{"formula": "Zr2ZnSi2", "sg": "C2/c", "xc": "HSE03", "calculated E_gap [eV]": 0.00}
{"formula": "HgCs2Se", "sg": "Fm-3m", "xc": "evGW0@r²SCAN", "calculated E_gap [eV]": 2.84}
{"formula": "Bi2OS2", "sg": "P4/nmm", "case": "+2% biaxial strain in the (001) plane", "xc": "LAK", "calculated E_gap [eV]": 1.40, "observed": "unstrained Bi2OS2 (tetragonal layered, CeOBiS2 type, P4/nmm): band gap 0.99 eV (powder, diffuse reflectance)"}
{"formula": "1T-platinum(IV) sulfide", "sg": "P-3m1", "case": "+3% biaxial strain in the (10-10) plane, other dimensions held", "xc": "r²SCAN+D3(BJ)", "calculated E_gap [eV]": 0.74, "observed": "unstrained PtS2 (P-3m1): band gap 0.95 eV"}
{"formula": "PtZrSSe3", "sg": "P3m1", "xc": "DFT-r2SCAN", "calculated E_gap [eV]": 0.35}
{"formula": "NbNiPt", "sg": "C2/c", "case": "+4.5% biaxial strain in the (001) plane", "xc": "HSEsol", "calculated E_gap [eV]": 0.00}
{"formula": "HgTe", "sg": "P3221", "xc": "r²SCAN0", "calculated E_gap [eV]": 2.15, "observed": "HgTe (zincblende, F-43m): band gap 0.0 eV (298 K, zero-gap, direct)"}
{"formula": "AgNCO", "sg": "Cmcm", "xc": "DFT (LDA)", "calculated E_gap [eV]": 1.73, "observed": "optical gap 4.0 eV (optical)"}
{"formula": "ZnLaAsO", "sg": "R-3m", "xc": "DFT-PBEsol", "calculated E_gap [eV]": 0.94, "observed": "ZnLaAsO (phase not stated): band gap 1.5 eV (approximate)"}
{"formula": "NbCaNO2", "sg": "P4mm", "xc": "AM05", "calculated E_gap [eV]": 1.53, "observed": "NbCaNO2 (alloy, Pnma): band gap 2.1 eV (optical absorption edge)"}
{"formula": "IrTiAs", "sg": "P-62m", "xc": "DFT-HSE06", "calculated E_gap [eV]": 0.00}
{"formula": "Cu2HfSi2", "sg": "I4/mmm", "xc": "DFT-r2SCAN", "calculated E_gap [eV]": 0.00}
{"formula": "Zn3Hg2Cd3S8", "sg": "P3m1", "case": "-3% biaxial strain in the (0001) plane", "xc": "r²SCAN0", "calculated E_gap [eV]": 2.42}
{"formula": "Hf2SnSb3", "sg": "P-4m2", "xc": "HISS", "calculated E_gap [eV]": 0.00}
{"formula": "AlGa2N2P", "sg": "Imm2", "case": "+1.5% biaxial strain in the (100) plane, other dimensions held", "xc": "TASK", "calculated E_gap [eV]": 0.85}
{"formula": "Mg3CdZn2S6", "sg": "P3m1", "xc": "DFT-HSE06", "calculated E_gap [eV]": 3.01}